Calculated properties

Compound, Symmetry, System, Theory, Result, lab value
orthorhombic AuAg₃, "Cmmm, orthorhombic", +1.5% uniaxial strain along [001], PBE, lattice parameter along the a axis 5.884 Å; cell length b 8.251 Å; unit-cell parameter c 2.951 Å; theoretical density 12.06 g/cc; mean distance to the closest neighbouring atom 2.932 Å; shortest bond length from Ag to its first coordination sphere 2.932 Å, -
C16 Zr₂Ni, -, -, r2SCAN, lattice parameter along the a axis 6.471 Å; unit-cell parameter c 5.240 Å; theoretical density 7.301 g/cc; mean distance to the closest neighbouring atom 2.707 Å, "a = 6.487, c = 5.266 Å (diffraction), density = 7.234 g/cm³ (single crystal, 293 K)"